DFT results

formula & symmetry & system & functional & remark & result & experiment \\
\hline
CsPbI2Br & Pnma & on the r2SCAN+rVV10 structure & TASK & - & calculated least direct gap 2.93 eV & - \\
CdSiP$_{2}$ & I-42d, #122 & - & DFT-PBE & - & isotropic shear modulus 39.3 GPa; isotropic Young's modulus 100 GPa; isotropic Poisson's ratio 0.276; elastic constant C11 115 GPa; elastic constant C12 52.7 GPa; elastic constant C13 59.2 GPa & - \\
Ag$_{5}$IO$_{6}$ & R-3c, #167 & r²SCAN-relaxed geometry & an optimally tuned hybrid with spin-orbit coupling & - & calculated band gap 2.04 eV & band gap = 1.4 eV (optical) \\
lithium nitrate & #167 & - & DFT-PBE & - & lattice constant a 4.754 Å; lattice constant c 15.431 Å & a = 4.692, c = 15.215 Å (single crystal, single-crystal X-ray diffraction) \\
ScNi$_{2}$ & Fd-3m, #227 & - & revPBE & - & energy of formation -0.51 eV/atom & formation enthalpy = -129 kJ/mol, or -0.446 eV per atom (give or take 0.024, by direct synthesis calorimetry) \\
orthorhombic gadolinium orthoferrite & - & - & optB88-vdW & - & spin moment of Gd 6.79 μB; spin moment of Fe 3.51 μB & - \\
rock-salt MnO & Fm-3m, #225 & - & vdW-DF3-opt2 & the mean of the levels into which its lower symmetry splits it & TO phonon at Γ 151 cm⁻¹ & zone-centre TO phonon = 262 cm⁻¹ (infrared reflectivity oscillator fit) \\
alpha-SnS & Pnma & on the r2SCAN+rVV10 structure & HSE06, changed by as much as spin-orbit coupling changes the semilocal one & - & calculated band gap 1.16 eV & band gap = 1.1 eV \\
BGO (Bi$_{4}$Ge$_{3}$O$_{12}$) & - & - & r2SCANh & - & electronic permittivity 3.97 & electronic permittivity = 4.335 (cubic eulytite, single crystal, 300 K, IR reflectivity) \\
δ-CsSnI$_{3}$ & - & - & r2SCANh & - & calculated band gap 2.83 eV & - \\
GdNi & Cmcm & - & PBE+D3 & - & lattice constant a 3.674 Å; lattice constant b 10.138 Å; lattice constant c 4.207 Å & a = 3.764, b = 10.329, c = 4.242 Å (diffraction, on the paper's own axes) \\
wolframite-type manganese tungstate & - & - & HSEsol & - & calculated band gap 3.33 eV & - \\
orthorhombic perovskite SmFeO$_{3}$ & - & - & optB88-vdW & - & lattice constant a 5.682 Å; lattice constant b 7.691 Å; lattice constant c 5.374 Å & a = 5.591, b = 7.711, c = 5.402 Å (295 K, powder XRD, on the paper's own axes) \\
A15 Nb3Al & Pm-3n & - & HSE06+D3 & - & lattice constant a 5.077 Å & a = 5.186 Å (cubic) \\
orthorhombic LaFeO$_{3}$ & - & - & vdW-DF-cx & - & energy of formation -2.56 eV/atom & formation enthalpy = -1351 kJ/mol (compiled experimental thermochemistry) \\
HfPtSn & F-43m, #216 & - & BLYP & - & calculated least direct gap 1.63 eV & - \\